DFT results

Formula & Symmetry & System & Theory & Remark & Result & expt. \\
\hline
NdN & Fm-3m & - & DFT (r2SCAN) & - & cell parameter a 5.161 Å & a = 5.15 Å (NaCl type) \\
chalcopyrite As2CdGe & - & - & DFT (r2SCAN) & - & cell parameter a 5.984 Å; c-axis length 11.313 Å & a = 5.943, c = 11.217 Å (chalcopyrite, 298 K) \\
zinc-blende AlP & F-43m & - & DFT (r2SCAN) & without LO-TO splitting & highest-frequency Γ mode without LO–TO splitting 439 1/cm & zone-centre TO phonon 54.6 meV (300 K) \\
Cr3Si & Pm-3n & - & vdW-DF3-opt2 & - & cell parameter a 4.487 Å & a = 4.564 Å (A15, X-ray diffraction) \\
O5PTiTl & #33 & - & HSE06+D3 & D3 may have made this false; of the electrons alone, at long wavelengths & optical index n 1.97; optical anisotropy Δn 0.0569 & - \\
ferruccite (BF4Na) & #63 & - & PBE+D3 & - & cell parameter a 6.856 Å; cell parameter along the b axis 6.237 Å; c-axis length 6.863 Å & a = 6.837, b = 6.262, c = 6.792 Å (diffraction, on the paper's own axes) \\
CsCl-type GaRh & - & - & HSEsol & - & formation energy from the elements -1.0 eV/atom & formation enthalpy -146 kJ/mol (give or take 0.024, by direct synthesis calorimetry) \\
Heusler Ni2SnV & - & - & MACE-MPA-0 (a learned potential that was trained on PBE), at its own relaxed structure and not DFT's & in space group I4/mmm & average volume per atom 14 Å^3/atom & volume 13.74 Å³/atom (diffraction) \\
H3O6RbSe2 & #19 & r2SCAN-optimized structure & TASK & - & calculated E_g (direct) 5.30 eV & optical gap 4.84 eV (single crystal, 293 K, optical absorption edge) \\
scheelite-type F4LiLu & - & - & PBEsol, Reuss's bound at 300 K, on the crystal relaxed again in that & - & bulk modulus B_0 82 GPa & bulk modulus 85 GPa (tetragonal I4_1/a, Birch-Murnaghan fit to experimental P-V data) \\
cubic O3Sc2 & #206 & - & HSEsol & - & cell parameter a 9.752 Å & a = 9.845 Å (cubic) \\
Fe2LuO4 & #166 & - & optB86b-vdW & - & cell parameter a 3.408 Å; c-axis length 25.102 Å & a = 3.441, c = 25.239 Å (polycrystal, laboratory XRD) \\
Tm2ZnS4 & Pnma & - & r²SCAN+D3 & - & average volume per atom 23 Å^3/atom & volume 23.21 Å³/atom (diffraction) \\
AuCl3 & #14 & - & PBE+D3 & - & cell parameter a 6.481 Å; cell parameter along the b axis 11.033 Å; c-axis length 6.551 Å; unit cell parameter beta 114.36 degrees & a = 6.57, b = 11.04, c = 6.44 Å (X-ray cell quoted from Acta Cryst. 11, on the paper's own axes) \\
gamma-CuI & #216 & - & hybrid DFT (HSE06) & - & elastic stiffness constant C33 47.9 GPa; elastic stiffness constant C44 20.6 GPa; elastic stiffness constant C66 20.6 GPa & C44 18.2 GPa (sphalerite) \\
antifluorite BBe2 & - & - & HSE06+D3 & - & aggregate shear modulus 114 GPa; tensile modulus (isotropic) 277 GPa; Poisson's ratio of a randomly oriented polycrystal 0.211; elastic stiffness constant C11 270 GPa; elastic stiffness constant C12 104 GPa; elastic stiffness constant C13 104 GPa & shear modulus 130 GPa (ceramic, contains BeO and BeB2 impurities, some porosity) \\